In the lab, Fe7C3 (Pnma) shows a = 4.537, b = 6.892, c = 11.913 Å (diffraction, on the paper's own axes). At the DFT (r2SCAN) level, orthorhombic Fe7C3 (space group Pnma) shows a lattice constant a of 4.502 Å, a lattice constant b of 6.856 Å and a lattice constant c of 11.815 Å.
According to r2SCAN with independent particles and HSE06's gap, at 589 nm, aeschynite-type CaTa2O6 (on the r2SCAN structure) has a refractive index of 2.12 and a birefringence of 0.0937.
According to SCAN, orthorhombic HoAu3 (space group Pmmn) has an energy of formation of -0.87 eV per atom.
At the r2SCAN0 level, Cd2SnO4 (space group Pbam) shows an energy of formation of -1.53 eV per atom.